Calculated properties

According to DD-r²SCANH+SOC, LiSn2Br5 (space group P1) has a calculated electronic band gap of 2.98 eV.
At the HSEsol level, galena (PbS) (space group Fm3̄m, cubic) (+1.5% strain applied along the [110] axis) shows a calculated Eg^dir of 0.706 eV. Experiment gives unstrained PbS (rocksalt, Fm-3m) a smallest direct gap of 0.41 eV (300 K).
At the HISS level, LaPtSiN (space group P4/nmm, tetragonal) shows a near-Fermi-level density of states (DOS, window half-width ≈ 0.2 eV) of 0.267 states/eV per atom.
At the BLYP level, Pd₃Si₂ (space group R3̄m, rhombohedral) shows a near-Fermi-level density of states (DOS, window half-width ≈ 0.2 eV) of 0.444 states/eV per atom.
According to rev-vdW-DF2, PbSn5Se6 (space group C2/m) (+3.6% shear strain between [001] and [010]) has an energy relative to the unstrained structure of 3.577 meV/atom and a shear stress of 1.155 GPa.
According to rVV10, Ti₃PtS₄Se₂Te₂ (space group P1, triclinic) (constrained to the Sn₃PtS₄Se₂Te₂ lattice) has an average nearest-neighbor distance of 2.463 angstrom.
At the PET-MAD-S 1.6 (machine-learned potential) level, Zn2SnTe4 (space group P-42m) shows an average volume per atom of 32.2 Å³ per atom.
According to PBEsol, AuCu₂ (space group C2/m, monoclinic) has an E_form of -0.02 eV per atom.
At the r²SCAN+D3(BJ) level, Ta₄Al (space group I4/m, tetragonal) shows a near-Fermi-level density of states (DOS, window half-width ≈ 0.2 eV) of 0.700 states/eV per atom.
According to HSE06, Co₂IrSi₃ (space group P4/mmm, tetragonal) has an incompressibility of 266 GPa.
At the PBEsol level, Cd2V2O7 (space group C2/m) shows an average volume per atom of 14.0 Å³ per atom. As measured, Cd2V2O7 (P-1) has a volume of 12.79 Å³/atom (296 K, diffraction).
At the LDA level, Sr2Au2ZnSi5 (space group Amm2) (+0.5% uniaxial strain along [100]) shows an average volume per atom of 19.0 Å³ per atom.